Computed values

Q: What does DFT (r2SCAN) give for Ba2FN (No. 141)?
A: The mean atomic volume is 23 Å³/atom.

Q: What does DFT (r2SCAN) give for B4GdIr4 (No. 86)?
A: The mean atomic volume is 13 Å³/atom.

Task: estimate the r²SCAN+rVV10 result for K2Se2Te (No. 71).
Answer: mean atomic volume 30 Å³/atom

Q: What does DFT (r2SCAN) give for Mg3Pd (No. 194)?
A: The mean atomic volume is 19 Å³/atom.
Experimentally, Mg3Pd (P63cm) has a volume of 19.39 Å³/atom (293 K, diffraction).

Q: What does r²SCAN+rVV10 give for Ag2In2Se6Si (No. 9)?
A: The mean atomic volume is 26 Å³/atom.

Task: estimate the DFT (r2SCAN) result for Cd3Pt2Sr (No. 191) (no spin).
Answer: mean atomic volume 22 Å³/atom

Q: What does r²SCAN+rVV10 give for CaTeBrF (P2221)?
A: The mean atomic volume is 28 Å³/atom.

Task: estimate the optB86b-vdW result for C2Cl6 (R-3).
Answer: mean atomic volume 22 Å³/atom
In the lab, C2Cl6 (Pnma) shows a volume of 23.52 Å³/atom (296 K, diffraction).

Q: What does hybrid DFT (HSE06) give for BeTe (No. 216)?
A: The mean atomic volume is 22 Å³/atom.

Task: estimate the r²SCAN+rVV10 result for NiTe (No. 129).
Answer: mean atomic volume 21 Å³/atom
Experiment gives NiTe (P63/mmc) a volume of 18.45 Å³/atom (diffraction).

Q: What does DFT (r2SCAN) give for Ag2Br4Hg (No. 82)?
A: The mean atomic volume is 32 Å³/atom.

Task: estimate the DFT (r2SCAN) result for Ba2IrN2Pt (No. 47).
Answer: mean atomic volume 21 Å³/atom

Task: estimate the r²SCAN+rVV10 result for Br6InSc (No. 146).
Answer: mean atomic volume 30 Å³/atom

Task: estimate the r²SCAN+rVV10 result for NaO2Sc (No. 67).
Answer: mean atomic volume 11 Å³/atom
In the lab, NaO2Sc (R-3m) shows a volume of 11.77 Å³/atom (diffraction).

Q: What does DFT (r2SCAN) give for O4TcTl (No. 88)?
A: The mean atomic volume is 18 Å³/atom.

Task: estimate the DFT (r2SCAN) result for AsCs3O4 (No. 44).
Answer: mean atomic volume 24 Å³/atom
Experiment gives AsCs3O4 (Pnma) a volume of 23.30 Å³/atom (diffraction).

Task: estimate the DFT (r2SCAN) result for CaSrTl16 (No. 123).
Answer: mean atomic volume 30 Å³/atom

Task: estimate the DFT (r2SCAN) result for Ge3LuO9Rb3 (No. 194).
Answer: mean atomic volume 19 Å³/atom

Q: What does HSE06+D3 give for GaH2NTe (No. 36)?
A: The mean atomic volume is 16 Å³/atom.

Q: What does DFT (r2SCAN) give for AgBiS3Sn (No. 31)?
A: The mean atomic volume is 28 Å³/atom.

Q: What does r²SCAN+rVV10 give for BaBi4Pb3 (No. 123)?
A: The mean atomic volume is 32 Å³/atom.

Q: What does DFT (PBEsol) give for CuLi2NiP2 (No. 115)?
A: The mean atomic volume is 13 Å³/atom.

Q: What does r²SCAN+rVV10 give for Br2Cl3Nb (No. 12)?
A: The mean atomic volume is 28 Å³/atom.

Q: What does r²SCAN+rVV10 give for příbramite (CuSbSe2) (Pnma)?
A: The mean atomic volume is 23 Å³/atom.

Task: estimate the DFT (r2SCAN) result for KLaO4Ra2 (No. 65).
Answer: mean atomic volume 21 Å³/atom

Q: What does DFT (r2SCAN) give for RuS8Zn3 (No. 148)?
A: The mean atomic volume is 17 Å³/atom.

Task: estimate the HSE06+D3 result for Se6ThZr (No. 6).
Answer: mean atomic volume 25 Å³/atom

Task: estimate the DFT (r2SCAN) result for CuKMnS2 (No. 119).
Answer: mean atomic volume 20 Å³/atom

Q: What does DFT (r2SCAN) give for Mo3O8Zn2 (No. 198)?
A: The mean atomic volume is 12 Å³/atom.
In experiments on Mo3O8Zn2 (P63mc), the volume is 11.03 Å³/atom (293 K, diffraction).

Q: What does HSE06+D3 give for NaGaTe2 (I4/mcm)?
A: The mean atomic volume is 26 Å³/atom.

Q: What does r²SCAN+rVV10 give for AsCaFZn (No. 129)?
A: The mean atomic volume is 17 Å³/atom.

Task: estimate the r²SCAN+rVV10 result for CsMg2InF6 (Fm-3m).
Answer: mean atomic volume 14 Å³/atom